DFT results

Calculations on MoTe$_{4}$Br (#2) with HSE06@PBE yield a calculated min. direct gap of 1.213 eV. Calculations on an ultrathin sheet of GaTe (#160) (1 layer) with rSCAN yield a calculated min. direct gap of 2.330 eV. Experimentally, GaTe (P63/mmc) has a smallest direct gap of 1.45 eV (film, optical transmission). With WC, we obtain for an ultrathin sheet of ordered In$_{0.5}$Ga$_{0.5}$S (#186) (1 layer) a calculated min. direct gap of 2.031 eV. With HSE06@PBE, we obtain for the (11$\bar{2}$0) KO$_{3}$Cl phase II surface (11.4 Å film) a calculated min. direct gap of 6.974 eV. Measurements on bulk KO3Cl (P21/m) find a band gap of 8.0 eV (reflection and photoemission yield spectra).